Calculated properties

L12 PdAu3 [Pm-3m, cubic]
functional: PET-OMATPES (a learned potential that was trained on r²SCAN), at its own relaxed structure and not DFT's
formation energy: -0.09 eV/atom
observed: PdAu3 (alloy, Fm-3m): formation enthalpy = -32 kJ/mol (298 K, direct reaction calorimetry)

Pr3Ga3Ge2O10S3 [P-62c]
functional: vdW-DF3-opt2
remark: 4f levels left out
calculated band gap: 2.99 eV

kotoite-type Mg3(BO3)2
functional: B3LYP
remark: of the electrons alone, at long wavelengths
refractive index: 1.64
birefringence: 0.0252
observed: refractive index = 1.653 (at 589 nm, middle principal value, optical mineralogy)

farringtonite Mg3(PO4)2
functional: revPBE
volume: 13.1 Å³/atom
observed: volume = 12.24 Å³/atom (296 K, diffraction)